PBEsol predicts that Pb2SnSSe2 (I4mm) has a shear modulus (Hill average) of 29.88 GPa, a Young's modulus (Hill average) of 75.93 GPa, an elastic constant C11 of 93.87 GPa, an elastic constant C12 of 59.02 GPa, an elastic constant C13 of 12.34 GPa and an elastic constant C33 of 141.6 GPa.
r2SCAN predicts that Zr₃TiV₄Ge₄ (I4mm, tetragonal) has a volume of 16.4 Å³/atom.
r2SCAN predicts that aluminum orthovanadate (AlVO₄) (F4̄3m, cubic) ((001) biaxial strain, ε = -2%) has a calculated band gap of 3.74 eV.
r2SCAN gives Ta₂NbSi (Ama2, orthorhombic) ((010) biaxial strain, ε = -0.5%) a density of states within about 0.2 eV of the Fermi level of 1.040 states/eV per atom, an energy relative to the unstrained cell of 0.874 meV/atom and a mean in-plane stress, positive in tension of -1.525 GPa.
PBEsol gives ZnIn₂S₂Te₂ (P1, triclinic) a transverse speed of sound in a polycrystal of 1.847 km/s and an elastic Debye temperature of 201.4 K.
PBEsol gives TiCuAl3 (I4mm) (remark: doubtful: the average over energy may be far from the value at the Fermi level itself, and can even change the other way) a density of states within about 0.2 eV of the Fermi level of 0.421 states/eV per atom.
HSE06 predicts that NaGaIn₂Cl₆ (R3̄, rhombohedral) has an electron effective mass of 0.67 m_e.
PBEsol+D3 predicts that Ca₂Au₂AsBi (P3m1, trigonal) has a formation energy of -0.79 eV/atom.
PET-MAD-S 1.6+D3(BJ) (machine-learned potential) predicts that GeAsSe (Pnna, orthorhombic) (+3% biaxial (001) strain at constant perpendicular cell length) has an energy relative to the unstrained cell of 13.51 meV/atom and a mean in-plane stress, positive in tension of 2.652 GPa.
Experiment gives SnO2 (P42/mnm) a volume of 11.97 Å³/atom (diffraction). PET-OMAD-S (machine-learned potential) gives pyrite-type tin(IV) oxide (Pa3̄, cubic) a volume of 11.1 Å³/atom.
Experimentally, LiZnP (F-43m) has a volume of 16.08 Å³/atom (diffraction). rVV10 gives lithium zinc phosphide (LiZnP) (F4̄3m, cubic) a volume of 16.1 Å³/atom.
PBEsol gives Mo₄ZnC₂P (P6̄m2, hexagonal) a resistivity at 300 K of 38.3 μΩ cm.
rSCAN gives ordered NiGa₀.₅Al₀.₅ (P4/mmm, tetragonal) a density of states within about 0.2 eV of the Fermi level of 0.412 states/eV per atom, a mean Fermi velocity of 7.233 10⁵ m/s and an energy relative to the Fm-3m structure of -3.42 meV/atom.
PBEsol gives CuNbO₃ (R3̄, rhombohedral) (remark: doubtful) a mean electronic relative permittivity of 10.83 and a long-wavelength refractive index (mean over directions) of 3.291.
HSE06 gives cesium hexabromohafnate (Cs₂HfBr₆) (P3̄m1, trigonal) a calculated band gap of 4.38 eV.
r2SCAN gives PtGeSi (Imm2, orthorhombic) a calculated band gap of 0.00 eV.